Computed values

When TiNb3O8 [Immm] is calculated with PET-OMat-S (machine-learned potential), the atomic volume is 12 Å3/atom.
We ran DFT (PBEsol) on CaPb2 [P63/mmc] and found that its atomic volume is 31 Å3/atom.
We ran DFT (PBE) on LaFeO3 [Pm-3m] and found that its DOS within ~0.2 eV of E$_{F}$ is 0.447 states/eV per atom, its spin polarization around the Fermi energy is -57.71 % and its largest local spin magnetic moment μ$_{spin}$ is 2.561 Bohr magnetons. When LaFeO3 (Pnma) is measured, the ordered moment is 4.4 μB (for Fe, 110 K, neutron powder diffraction).
When AuCu$_{2}$Sn$_{3}$ [No. 164] is calculated with PET-OMat-S (machine-learned potential) (remark: without LO-TO splitting), the maximum zone-center phonon frequency (no LO-TO splitting) is 213 cm-1.
We ran DFT (PBE) on SrAu$_{2}$ [No. 191] ((0001) in-plane biaxial strain of -1.5%, no out-of-plane cell relaxation) and found that its DOS within ~0.2 eV of E$_{F}$ is 0.328 states/eV per atom, its mean carrier speed at the Fermi energy is 8.011 10⁵ m/s, its strain energy is 7.089 meV atom⁻¹ and its average in-plane stress (tensile positive) is -2.907 GPa.
We ran revPBE on KZnP [No. 194] (+2% equibiaxial strain in (0001)) and found that its strain energy is 7.425 meV atom⁻¹ and its average in-plane stress (tensile positive) is 2.259 GPa.
When rutile TiO2 [P42/mnm] (+3% biaxial strain in the (001) plane) is calculated with DFT (PBEsol) (remark: doubtful), the electron effective mass m* is 0.81 mₑ. Experiment gives unstrained TiO2 (anatase, I41/amd) an electron mass of 1 m_e (approximate).
We ran SCAN on a 2D slab of Ge$_{2}$PBr (+2.4% uniaxial strain along the shortest lattice vector) and found that its EA is 4.7 eV.